{"compound": "Mg2AsBr", "space_group": "R3m", "system": "at 2 GPa", "method": "PET-OMat-S (machine-learned potential)", "V/N [Å^3/atom]": 28}
{"compound": "zinc blende tungsten mononitride", "method": "DFT (PBE)", "V/N [Å^3/atom]": 13, "expt.": "WN (P-6m2): volume 10.23 Å³/atom (diffraction)"}
{"compound": "Ge2PbSiN4", "space_group": "I-4", "method": "DFT (PBEsol)", "V/N [Å^3/atom]": 13}
{"compound": "wurtzite gallium phosphide", "space_group": "P6_3mc, #186", "system": "(0001) biaxial strain, ε = +0.75%", "method": "DFT (r2SCAN)", "V/N [Å^3/atom]": 21, "expt.": "unstrained GaP (F-43m): volume 20.24 Å³/atom (diffraction)"}
{"compound": "Ta3Ir3Ge2Si", "space_group": "P-6, #174", "method": "DFT (PBE)", "V/N [Å^3/atom]": 16}
{"compound": "FeRuCo3Ni3", "space_group": "P-4m2, #115", "system": "+1% uniaxial deformation along [100]", "method": "MACE-MPA-0 (machine-learned potential)", "V/N [Å^3/atom]": 12}
{"compound": "Zn4SSe2Te", "space_group": "I-4, #82", "system": "+2.25% uniaxial deformation along [100]", "method": "Stillinger-Weber (force field)", "V/N [Å^3/atom]": 24}
{"compound": "Hf2NbTaSi4", "space_group": "Pmmm", "system": "at 12 GPa", "method": "DFT (r2SCAN)", "V/N [Å^3/atom]": 15}